Computed values

With r²SCAN, we obtain for olivine-type Mg2GeSe4 a high-frequency dielectric constant ε∞ of 5.98, an ε0 − ε∞ of 4.59, an optical refractive index of 2.45, a n_max − n_min of 0.200, a sub-bandgap reflectance of 0.176 and an electronic contribution to the polarizability of 25.1 Å³ per formula unit. With HSE06, we obtain for AgBSe2 in I-42d a high-frequency dielectric constant ε∞ of 7.47, an optical refractive index of 2.73, a n_max − n_min of 0.125, a sub-bandgap reflectance of 0.216 and an electronic contribution to the polarizability of 12.5 Å³ per formula unit. With HSE06, we obtain for C2H10As2N2O4 in C2/c a high-frequency dielectric constant ε∞ of 2.78, an optical refractive index of 1.67, a n_max − n_min of 0.098, a sub-bandgap reflectance of 0.062 and an electronic contribution to the polarizability of 17.1 Å³ per formula unit. Calculations on AgAuGa2O4 in No. 187 with HSE06 yield a high-frequency dielectric constant ε∞ of 5.89, an optical refractive index of 2.43, a n_max − n_min of 0.280, a sub-bandgap reflectance of 0.173 and an electronic contribution to the polarizability of 14.2 Å³ per formula unit. With HSE06, we obtain for Sr3PN in No. 221 a high-frequency dielectric constant ε∞ of 6.99, an optical refractive index of 2.64, a n_max − n_min of 0.000, a sub-bandgap reflectance of 0.204 and an electronic contribution to the polarizability of 20.2 Å³ per formula unit. With r²SCAN, we obtain for TaON in C2/m a high-frequency dielectric constant ε∞ of 6.72, an ε0 − ε∞ of 27.9, an optical refractive index of 2.59, a n_max − n_min of 0.228, a sub-bandgap reflectance of 0.196 and an electronic contribution to the polarizability of 6.32 Å³ per formula unit. With HSE06, we obtain for ZnGa2TeSe3 in No. 1 a high-frequency dielectric constant ε∞ of 7.05, an optical refractive index of 2.66, a n_max − n_min of 0.051, a sub-bandgap reflectance of 0.205 and an electronic contribution to the polarizability of 28.3 Å³ per formula unit. Calculations on Ca2CoWO6 in No. 146 with r²SCAN+U and HSE06 yield a high-frequency dielectric constant ε∞ of 4.38, an ε0 − ε∞ of 21.7, an optical refractive index of 2.09, a n_max − n_min of 0.028, a sub-bandgap reflectance of 0.125 and an electronic contribution to the polarizability of 15.0 Å³ per formula unit. With r²SCAN and r²SCAN+rVV10, we obtain for TeSe2 in No. 1 a high-frequency dielectric constant ε∞ of 16.1, an ε0 − ε∞ of 4.53, an optical refractive index of 4.01, a n_max − n_min of 0.815, a sub-bandgap reflectance of 0.361 and an electronic contribution to the polarizability of 17.4 Å³ per formula unit. With HSE06, we obtain for NASICON-type NaTi2(AsO4)3 a high-frequency dielectric constant ε∞ of 3.36, an optical refractive index of 1.83, a n_max − n_min of 0.031, a sub-bandgap reflectance of 0.086 and an electronic contribution to the polarizability of 26.6 Å³ per formula unit. With r²SCAN and r²SCAN+rVV10, we obtain for Ga2AlAsSe3 in No. 8 a high-frequency dielectric constant ε∞ of 7.32, an ε0 − ε∞ of 2.89, an optical refractive index of 2.71, a n_max − n_min of 0.064, a sub-bandgap reflectance of 0.212 and an electronic contribution to the polarizability of 27.3 Å³ per formula unit. With r²SCAN and r²SCAN+rVV10, we obtain for indium sulphide in No. 36 a high-frequency dielectric constant ε∞ of 6.24, an ε0 − ε∞ of 5.11, an optical refractive index of 2.50, a n_max − n_min of 0.297, a sub-bandgap reflectance of 0.183 and an electronic contribution to the polarizability of 18.1 Å³ per formula unit. In experiments on In2S3 (I41/amd), the electronic permittivity is 6.5. In experiments on In2S3 (γ, P-3m1), the refractive index is 3.06 (300 K, As-doped). With HSE06, we obtain for C6H12K2MnN8O16 in No. 2 a high-frequency dielectric constant ε∞ of 2.76, an optical refractive index of 1.66, a n_max − n_min of 0.403, a sub-bandgap reflectance of 0.062 and an electronic contribution to the polarizability of 40.7 Å³ per formula unit. Calculations on BaCuFeF7 in Cc with r²SCAN+U and HSE06 yield a high-frequency dielectric constant ε∞ of 2.51, an ε0 − ε∞ of 8.15, an optical refractive index of 1.58, a n_max − n_min of 0.027, a sub-bandgap reflectance of 0.051 and an electronic contribution to the polarizability of 10.5 Å³ per formula unit. With HSE06, we obtain for CaZnO2 in No. 152 a high-frequency dielectric constant ε∞ of 3.37, an optical refractive index of 1.84, a n_max − n_min of 0.005, a sub-bandgap reflectance of 0.087 and an electronic contribution to the polarizability of 5.79 Å³ per formula unit. Calculations on silver gallate in No. 160 with r²SCAN (remark: has imaginary modes) yield a high-frequency dielectric constant ε∞ of 5.58, an optical refractive index of 2.36, a n_max − n_min of 0.076, a sub-bandgap reflectance of 0.164, an electronic contribution to the polarizability of 6.69 Å³ per formula unit and an ωLO,max of 654 cm-1. With HSE06, we obtain for InSbTe3 in R3m a high-frequency dielectric constant ε∞ of 21.6, an optical refractive index of 4.64, a n_max − n_min of 0.731, a sub-bandgap reflectance of 0.417 and an electronic contribution to the polarizability of 33.5 Å³ per formula unit. With r²SCAN, we obtain for stannite copper zinc silicon selenide a high-frequency dielectric constant ε∞ of 8.41, an ε0 − ε∞ of 2.32, an optical refractive index of 2.90, a n_max − n_min of 0.095, a sub-bandgap reflectance of 0.237 and an electronic contribution to the polarizability of 28.7 Å³ per formula unit. Calculations on Au3ScO6 in P-1 with HSE06 yield a high-frequency dielectric constant ε∞ of 5.63, an optical refractive index of 2.37, a n_max − n_min of 0.679, a sub-bandgap reflectance of 0.166 and an electronic contribution to the polarizability of 19.5 Å³ per formula unit. Calculations on AgIrS2 in No. 11 with HSE06 yield a high-frequency dielectric constant ε∞ of 9.00, an optical refractive index of 3.00, a n_max − n_min of 0.141, a sub-bandgap reflectance of 0.250 and an electronic contribution to the polarizability of 13.6 Å³ per formula unit. Calculations on GaPO3Se in No. 1 with r²SCAN yield a high-frequency dielectric constant ε∞ of 3.21, an ε0 − ε∞ of 2.51, an optical refractive index of 1.79, a n_max − n_min of 0.283, a sub-bandgap reflectance of 0.080 and an electronic contribution to the polarizability of 10.8 Å³ per formula unit. With HSE06, we obtain for SrPtRhO6 in No. 149 a high-frequency dielectric constant ε∞ of 16.4, an optical refractive index of 4.05, a n_max − n_min of 2.212, a sub-bandgap reflectance of 0.364 and an electronic contribution to the polarizability of 25.1 Å³ per formula unit. With r²SCAN, we obtain for lithium thioantimonate(III) in No. 33 a high-frequency dielectric constant ε∞ of 5.03, an ε0 − ε∞ of 6.48, an optical refractive index of 2.24, a n_max − n_min of 0.195, a sub-bandgap reflectance of 0.147 and an electronic contribution to the polarizability of 18.9 Å³ per formula unit. Calculations on M-type lutetium orthotantalate in No. 15 with r²SCAN yield a high-frequency dielectric constant ε∞ of 4.41, an ε0 − ε∞ of 14.8, an optical refractive index of 2.10, a n_max − n_min of 0.120, a sub-bandgap reflectance of 0.126 and an electronic contribution to the polarizability of 9.01 Å³ per formula unit. Experiment gives LuTaO4 (M'-type fergusonite, P2/a, P2/c) an electronic permittivity of 4.18 (ceramic, 300 K, infrared reflectivity fit). Calculations on BaLaGa3O7 in No. 35 with r²SCAN yield a high-frequency dielectric constant ε∞ of 3.46, an ε0 − ε∞ of 8.24, an optical refractive index of 1.86, a n_max − n_min of 0.032, a sub-bandgap reflectance of 0.091 and an electronic contribution to the polarizability of 19.5 Å³ per formula unit. Calculations on Na3GaB4O9 in P21/m with HSE06 yield a high-frequency dielectric constant ε∞ of 2.42, an optical refractive index of 1.56, a n_max − n_min of 0.066, a sub-bandgap reflectance of 0.047 and an electronic contribution to the polarizability of 13.9 Å³ per formula unit. With r²SCAN, we obtain for CaZrGe2O7 in No. 5 a high-frequency dielectric constant ε∞ of 3.42, an ε0 − ε∞ of 11.6, an optical refractive index of 1.85, a n_max − n_min of 0.033, a sub-bandgap reflectance of 0.089 and an electronic contribution to the polarizability of 15.7 Å³ per formula unit. With r²SCAN+rVV10 and HSE06, we obtain for NpH3CPO5 in P-1 (remark: has imaginary modes) a high-frequency dielectric constant ε∞ of 2.66, an optical refractive index of 1.63, a n_max − n_min of 0.088, a sub-bandgap reflectance of 0.057, an electronic contribution to the polarizability of 12.2 Å³ per formula unit and an ωLO,max of 3143 cm-1. Calculations on In4GeS4 in Pa-3 with HSE06 yield a high-frequency dielectric constant ε∞ of 7.08, an optical refractive index of 2.66, a n_max − n_min of 0.000, a sub-bandgap reflectance of 0.206 and an electronic contribution to the polarizability of 37.2 Å³ per formula unit. With HSE06, we obtain for Na3AlAs2 in No. 72 a high-frequency dielectric constant ε∞ of 6.43, an optical refractive index of 2.54, a n_max − n_min of 0.243, a sub-bandgap reflectance of 0.189 and an electronic contribution to the polarizability of 22.2 Å³ per formula unit. Calculations on Mg6VO8 in No. 225 with r²SCAN+U and HSE06 yield a high-frequency dielectric constant ε∞ of 3.27, an ε0 − ε∞ of 7.33, an optical refractive index of 1.81, a n_max − n_min of 0.000, a sub-bandgap reflectance of 0.083 and an electronic contribution to the polarizability of 15.2 Å³ per formula unit. Calculations on half-Heusler TbNiSb with HSE06 yield a high-frequency dielectric constant ε∞ of 15.3, an optical refractive index of 3.91, a n_max − n_min of 0.000, a sub-bandgap reflectance of 0.351 and an electronic contribution to the polarizability of 12.5 Å³ per formula unit.